Calculated properties

When ordered Ge₀.₂Si₀.₈C (R3m) is calculated with GGA-PBE, the hole effective mass (harmonic mean over directions) is 0.512 m_e. When InGaAlSb3 (Imm2) (+2% biaxial strain in the (100) plane, other dimensions held) is calculated with PET-OMat-S (machine-learned potential) (remark: without LO-TO splitting), the highest Γ-point phonon frequency is 294 cm⁻¹. When Ba2HfZrO6 (P4/mmm) is calculated with r²SCAN, the volume is 14.7 A^3/atom. We ran RPBE on a sheet of NbSnS4 (-0.75% uniaxial strain in its plane, at right angles to a shortest lattice vector) and found that its work function is 5.56 eV. We ran B3LYP on CaMg₂Bi₂ (P3̄m1) (under uniaxial strain of -4.5% in the [112̄0] direction) and found that its calculated minimum direct energy gap is 1.693 eV. When bcc Fe (Im-3m) is calculated with SevenNet-0 (machine-learned potential), the bulk elastic modulus is 96 GPa. In experiments on it, the bulk modulus is 160 GPa (approximate). When GeSi3C3Sn (P3m1) (+1.2% biaxial strain in the (11-20) plane) is calculated with GGA-PBE, the volume is 14.6 A^3/atom. When ordered ZrSi₀.₈₇₅Ge₀.₁₂₅ (C2/m) is calculated with GGA-PBEsol, the average of the 12 shortest interatomic distances from the Zr site is 2.974 Å. When wurtzite gallium bismuthide is calculated with GGA-PBEsol, the density is 7.314 g/cm3, the mean distance to the closest neighbouring atom is 2.736 Å, the unit-cell edge length a is 4.465 Å, the lattice parameter c is 7.328 Å and the average of the 4 shortest interatomic distances from the Bi site is 2.739 Å. When WMoS₃Se (P3m1) (biaxial ε∥ = -0.75%, (0001) plane) is calculated with GW (G₀W₀@PBE) (remark: doubtful), the calculated band gap is 1.19 eV. When Au₂AgSn (P6̄m2) (biaxial ε∥ = -2%, (0001) plane) is calculated with DFT-LDA, the (0001) out-of-plane strain is 3.029 %. We ran rigid-ion Morse (force field) on SnSiO4 (Fmmm) (remark: without LO-TO splitting) and found that its highest Γ-point phonon frequency is 1006 cm⁻¹. When Fe₄TiGeO₈ (I4̄m2) is calculated with PBE+U, the unit-cell edge length a is 6.089 Å and the lattice parameter c is 8.524 Å. We ran HSE on Be5S4Se (I-4m2) and found that its calculated band gap is 3.75 eV. We ran Stillinger-Weber (force field) on Cd₇S₅Se₂ (I4̄m2) and found that its elastic constant C44 is 43.07 GPa, its Hill-averaged Poisson ratio is 0.233, its speed of sound (longitudinal, polycrystalline) is 4.632 km/s, its aggregate shear-wave velocity VS is 2.733 km/s and its θD from elastic constants is 305.8 K. We ran GGA-PBEsol on Ta₂W₂Mo (Fmm2) (under uniaxial strain of -1.6% in the [001] direction) and found that its density of electronic states g(E) within roughly 0.2 eV on either side of the Fermi level is 0.545 states/eV per atom, its ΔE vs. the undeformed cell is 3.876 meV per atom and its uniaxial stress (tension positive) is -4.631 GPa. When hafnium disulfide (HfS₂) (P3̄m1) (cell parameters taken from HfSe₂) is calculated with HSE03, the calculated band gap is 1.92 eV. Experiment gives unstrained HfS2 (1T layered, P-3m1) a band gap of 2.0 eV. When C15 Laves phase BaPd₂ (biaxial ε∥ = +2.4%, (001) plane) is calculated with PBE+rVV10L (remark: doubtful), the density of electronic states g(E) within roughly 0.2 eV on either side of the Fermi level is 0.226 states/eV per atom. We ran PET-OMat-S (machine-learned potential) on LaCoPtSi₂ (I4̄m2) and found that its bulk elastic modulus is 117 GPa. We ran GGA-PBE on AlSi₂TaO₈ (I4̄m2) (cell parameters taken from ScSi₂TaO₈) and found that its calculated band gap is 3.77 eV. We ran HSE06@PBE on K6TaNbO16 (C2) and found that its calculated minimum direct energy gap is 5.332 eV. We ran vdW-DF2 on BiCrS₂Br₂ (Pmm2) (under uniaxial strain of +2.4% in the [010] direction) and found that its density of electronic states g(E) within roughly 0.2 eV on either side of the Fermi level is 0.248 states/eV per atom, its spin polarisation in the vicinity of the Fermi level is 98.76 % and its largest on-site spin moment is 3.209 μB. We ran HSE06@PBE on cubic boron phosphide (under uniaxial strain of -1.5% in the [111] direction) and found that its calculated band gap is 1.87 eV. Measurements on unstrained BP (zinc blende, F-43m) find a band gap of 2.0 eV. We ran rev-vdW-DF2 on GeSn₂C₂ (Imm2) (at a pressure of 1 GPa) and found that its volume is 17.3 A^3/atom. When InGa₃Al₂N₆ (R3) (biaxial ε∥ = -3%, (0001) plane) is calculated with DFT-LDA, the electron effective mass is 0.22 m_e. When B2 MgSc (Pm3̄m) is calculated with GGA-PBE, the density of electronic states g(E) within roughly 0.2 eV on either side of the Fermi level is 1.239 states/eV per atom and the average band velocity magnitude at EF is 3.197 10⁵ m/s. We ran GGA-PBEsol on TaNbO₅ (P2₁/m) (at a pressure of 16 GPa) and found that its longest center-to-vertex distance in the Nb coordination polyhedron is 2.146 Å and its relative volume change is -6.746 %. When K₂PbClF₆ (Fm3̄m) (at a pressure of 1 GPa) is calculated with r²SCAN, the density of electronic states g(E) within roughly 0.2 eV on either side of the Fermi level is 0.810 states/eV per atom. When TiNbAl4 (Amm2) is calculated with r²SCAN, the formation energy is -0.45 eV atom⁻¹. We ran SevenNet-0 (machine-learned potential) on Zr₆PtZn (Pm3̄) and found that its shear modulus (VRH average) is 13.74 GPa, its modulus of elasticity (Hill average) is 39.45 GPa, its elastic constant C11 is 118.3 GPa, its elastic constant C12 is 93.07 GPa and its elastic constant C44 is 14.57 GPa. When PbReSe4 (P3m1) (at 1.5 GPa) is calculated with rev-vdW-DF2, the volume is 22.9 A^3/atom. We ran GGA-PBEsol on La₂ScAlO₆ (P2₁/c) and found that its formation energy is -3.49 eV atom⁻¹.